DFT results

AlPSi (Imm2, No. 44) | HSE06 | calculated energy band gap: 1.7 eV
Bi2CuO6Sr2 (Bi2201) (I4/mmm, No. 139) | r²SCAN, for the best-conducting or the mean polarisation | first plasmon energy Ep (best-conducting or mean polarisation): 1.43 eV
Li2ZnSiTe4 (I-42m), wavelength: 10600 | at 10600 nm, r²SCAN carried to HSE06's gap by Miller's rule | max. d_eff (phase-matched, λ = 10600 nm): 19.88 pm/V | NLO FOM d²/n³ (phase-matched, 10600 nm): 27.582 pm²/V² | powder SHG coefficient at 10600 nm: 16.86 pm/V | d_max at 10600 nm for E(2ω) ∥ E(ω): 23.04 pm/V
PtCdGe (F-43m) | r²SCAN | enthalpy of formation: -0.2 eV atom⁻¹
CaZn(SeCN)4 (P1) | r²SCAN | clamped-ion permittivity ε∞ computed with the r2SCAN functional: 3.03
Au2RbSb2Sr (P-3m1, No. 164) | r²SCAN | electrical resistivity at 300 K: 21 μΩ cm
CuLuTe2 (P3m1, No. 156), temperature: 600, bands: hse06, doping: 20 | Boltzmann transport at a constant relaxation time (r²SCAN's bands fitted to HSE06's, with spin-orbit coupling) | n-type Seebeck coefficient S (CRTA, n = 10²⁰ cm⁻³, T = 600 K): -303 uV/K | inertial (conductivity) effective mass at 600 K with 10²⁰ electrons/cm³: 0.49 m_e | Nv*K* for electrons (n = 10²⁰ cm⁻³, T = 600 K): 11.0 | (S²σ)_max for electron doping (CRTA, τ = 10 fs, T = 600 K): 78.2 μW/(cm K²) | doping-optimised n-type power factor along the most favourable axis at 600 K for a 10 fs scattering time: 116.5 μW/(cm K²) | best-to-worst-axis S²σ ratio at 600 K, at the electron concentration that maximises the best-axis S²σ: 62.3
Ni3S2Tl2 (R-3m, No. 166) | r²SCAN (remark: the magnetic order is undecided) | maximum magnetic moment on an individual atom: 0.13 μB | volume magnetization μ0M: 0.04 T | magnitude of the spin polarization at the Fermi level: 2 % | energy by which FM order is favored over the best competing order: 1 meV per magnetic atom
C2O10SY2 (C2, No. 5), wavelength: 1064 | crystal optics for second-harmonic generation (r²SCAN's bands, shifted to HSE06's gap) | spatial walk-off in the optimum phase-matching direction for SHG of 1064 nm light: 2.9 deg | double refraction for 1064 nm light: 0.118 | shortest phase-matched second-harmonic wavelength: 190 nm
BiO4Pa (I41/amd, No. 141) | PBEsol | ρ: 10.37 g/cc
CsCl-type thallium bromide | r²SCAN+rVV10 | ρ: 7.68 g/cc | decomposition energy ΔEd (compound minus competing phases): -204 meV per atom | E_coh per atom: 2.87 eV atom⁻¹ [experiment: density 7.56 g/cm³ (cubic, 298 K), cohesive energy 2.4 eV per atom]
Li2Pd2Sn (R3m, No. 160) | r²SCAN | CIELAB a* − b*: -7
KAuF4 (I4/mcm) | r²SCAN+rVV10 | mean atomic volume: 16 Å3/atom [experiment: volume 17.01 Å³/atom (diffraction)]
CaCu2NaO4 (Amm2, No. 38) | rev-vdW-DF2 | net magnetic moment μ: 0.0 μ_B/atom
RaGe2Br6 (P4/mmm) | r²SCAN+rVV10 with independent particles and r²SCAN+rVV10's gap, where absorption reaches 1 per μm | photon energy at which the absorption coefficient reaches 1 μm⁻¹: 0.96 eV
H3InK (Pm-3m, No. 221) | r²SCAN | enthalpy of formation: 0.0 eV atom⁻¹
CoH3Sc (Cmcm, No. 63) | r²SCAN | enthalpy of formation: -0.5 eV atom⁻¹
CaFGe (R-3m, No. 166) | r²SCAN | mean atomic volume: 18 Å3/atom
CaNi2Si (P63/mmc, No. 194) | r²SCAN | transport spin polarisation Pt (negative for minority spin): 0.0 % | smallest principal plasma frequency: 2.60 eV | maximum directional plasma frequency ωp,max: 6.49 eV | electron mean free path–resistivity product λρ_0: 10.2 10⁻¹⁶ Ω m² | resistivity–mean free path product along the most favorable axis: 7.5 10⁻¹⁶ Ω m² | ρ0λ along the worst transport axis: 37.1 10⁻¹⁶ Ω m²
ScMoB3 (Cmcm) | r²SCAN | enthalpy of formation: -0.8 eV atom⁻¹
LuPb3 (Pm-3m, No. 221) | PBEsol | Allen–Dynes logarithmic average frequency: 5.4 meV | London penetration depth λL in the clean limit: 41 nm | coherence length ξ of the defect-free superconductor: 143 nm | relative width of the superconducting gap distribution on the Fermi surface: 34 % | electron–phonon coupling constant times mean square phonon energy: 46 meV²
AlBr6Cs2K (Fm-3m, No. 225) | r²SCAN+rVV10 | calculated minimum direct band gap: 3.99 eV
Ni2SnTb (Fm-3m, No. 225) | PBEsol, at 300 K with vibrations | mean atomic volume at T = 300 K from the PBEsol functional with lattice vibrations: 16.66 Å3/atom
La4Si3 (I-43d, No. 220) | PBEsol, at 300 K with vibrations | mean atomic volume at T = 300 K from the PBEsol functional with lattice vibrations: 27.66 Å3/atom